Calculated properties

With PBE0@PBE, we obtain for ordered Al0.5Ga0.5N (11-20) (P3m1) (4.7 Å thin film) a theoretical minimum direct energy gap of 3.573 eV. Calculations on rock-salt PbSe (001) (12.5 Å thin film) with LDA yield a theoretical minimum direct energy gap of 0.743 eV. As measured, bulk PbSe (rocksalt, Fm-3m) has a smallest direct gap of 0.29 eV (300 K, direct). With PBEsol, we obtain for diamond (C) a theoretical minimum direct energy gap of 5.552 eV. In the lab, it shows a smallest direct gap of 7.3 eV (ultraviolet reflectance with Kramers-Kronig analysis). With HSE06@PBE, we obtain for ordered Sn0.5Ge0.5N (010) (Ima2) (7.8 Å thin film) a theoretical minimum direct energy gap of 2.543 eV.